{"formula": "Ni5Pd3", "sg": "I4/mmm", "case": "-1% biaxial strain in the (001) plane", "xc": "DFT (PBE)", "net magnetization [μ_B/atom]": 0.6}
{"formula": "K2NiF4-type Sr2TiO4", "case": "at 6 GPa", "xc": "WC", "directionally averaged hole effective mass (harmonic mean) [m0]": 1.384}
{"formula": "Ag6ZnSn", "sg": "Pmm2", "xc": "r2SCAN meta-GGA", "average volume per atom [A^3/atom]": 18}
{"formula": "Be5Pt", "sg": "F-43m", "xc": "DFT (PBE)", "polycrystalline longitudinal sound velocity [km/s]": 7.161, "polycrystalline shear wave velocity [km/s]": 4.640, "ΘD (elastic) [K]": 732.1}
{"formula": "Hf3WSi2", "sg": "C2", "case": "on the lattice of Ta3WSi2", "xc": "optB88-vdW", "electronic density of states near the Fermi level (within about 0.4 eV) [states/eV per atom]": 0.506}
{"formula": "Pb2MgH6", "sg": "I4/mmm", "xc": "rev-vdW-DF2", "remark": "doubtful: it relaxed to a cell whose proportions differ from the given one's by over 8%", "formation energy per atom [eV per atom]": 0.4}
{"formula": "Ge2Sc2STe4", "sg": "R3m", "xc": "vdW-DF-C09", "average volume per atom [A^3/atom]": 27}
{"formula": "ordered Sc0.5In0.5N", "sg": "R-3m", "xc": "PET-MAD-S 1.6 (machine-learned potential)", "formation energy per atom [eV per atom]": -1.1}
{"formula": "Al2Se2Te", "sg": "R3m", "xc": "DFT-LDA", "electronic density of states near the Fermi level (within about 0.2 eV) [states/eV per atom]": 0.205}
{"formula": "RuCu2Al6", "sg": "P-3m1", "xc": "PET-OMat-S (machine-learned potential)", "Hill-averaged shear modulus GH [GPa]": 35.83, "isotropic Young's modulus in the Voigt–Reuss–Hill (VRH) scheme [GPa]": 96.04, "elastic modulus C11 [GPa]": 146.3, "elastic modulus C12 [GPa]": 78.65, "elastic modulus C13 [GPa]": 73.08, "elastic modulus C33 [GPa]": 160.4}
{"formula": "LiPb2O6I", "sg": "Fm-3m", "case": "(111) in-plane biaxial strain of +3%", "xc": "AM05", "computed direct gap Eg,dir [eV]": 1.959}
{"formula": "4H-SiC", "sg": "P63mc", "xc": "DFT (PBEsol)", "length of lattice vector a [angstrom]": 3.083, "lattice parameter c [angstrom]": 10.09, "crystal density [g/cc]": 3.204, "mean nearest-neighbor separation [angstrom]": 1.888, "shortest Si nearest-neighbour distance [angstrom]": 1.887, "distance from silicon to the furthest atom in its first coordination sphere [angstrom]": 1.898, "expt.": "a = 3.081, c = 10.085 Å (4H), density 3.2 g/cm³ (4-layer polytype, ceramic, sintered, mixed 4H/6H, powder with 1.69 wt% O)"}
{"formula": "InSe", "sg": "P63/mmc", "xc": "r2SCAN meta-GGA", "computed band gap [eV]": 0.0, "expt.": "InSe (phase not stated): band gap 1.25 eV"}
{"formula": "zinc blende BP", "case": "under uniaxial strain of -3% in the [110] direction, other dimensions fixed", "xc": "CHGNet 0.3.0 (machine-learned potential)", "lowest ω_opt(Γ) (< 0 if imaginary) [cm⁻¹]": 553.3}
{"formula": "CSi7", "sg": "Amm2", "case": "(100) in-plane biaxial strain of +1.2%", "xc": "MACE-MPA-0 (machine-learned potential)", "strain-induced change in total energy [meV atom⁻¹]": 2.738, "mean biaxial stress (tension positive) [GPa]": 2.033}
{"formula": "CoPdNiSi6", "sg": "P3m1", "xc": "MACE-MPA-0 (machine-learned potential)", "formation energy per atom [eV per atom]": -0.3}
{"formula": "ordered SrHf0.5Ti0.5O3", "sg": "Pmm2", "case": "ε_[010] = +2%, uniaxial", "xc": "DFT (PBEsol)", "remark": "doubtful", "directionally averaged hole effective mass (harmonic mean) [m0]": 1.458}
{"formula": "wurtzite ZnO", "sg": "P63mc", "xc": "rev-vdW-DF2", "polycrystalline shear wave velocity [km/s]": 2.695, "ΘD (elastic) [K]": 393.4, "expt.": "transverse speed of sound 2945 m/s (wurtzite), Debye temperature 414 K (calorimetric, T→0 limit from published cryogenic heat capacities)"}
{"formula": "Na5MnO4", "sg": "Pmn21", "xc": "PBE+U", "maximum local spin moment [μB]": 3.760}
{"formula": "AlB3N4", "sg": "P-6m2", "xc": "PBE+D3", "average volume per atom [A^3/atom]": 11}
{"formula": "CaSrTi2O6", "sg": "P4mm", "xc": "DFT (PBEsol)", "remark": "doubtful", "directionally averaged hole effective mass (harmonic mean) [m0]": 1.341}
{"formula": "ordered InP0.5Sb0.5", "sg": "P-4m2", "xc": "DFT-LDA", "formation energy per atom [eV per atom]": -0.1}
{"formula": "AlCu", "sg": "P4/mmm", "case": "(110) in-plane biaxial strain of +1%", "xc": "DFT (PBE)", "average volume per atom [A^3/atom]": 14, "expt.": "unstrained AlCu (C2/m): volume 14.03 Å³/atom (diffraction)"}
{"formula": "ordered Sc0.6Al0.2Ga0.2N", "sg": "Imm2", "case": "(010) in-plane biaxial strain of +1.5%", "xc": "DFT (PBE)", "average volume per atom [A^3/atom]": 11}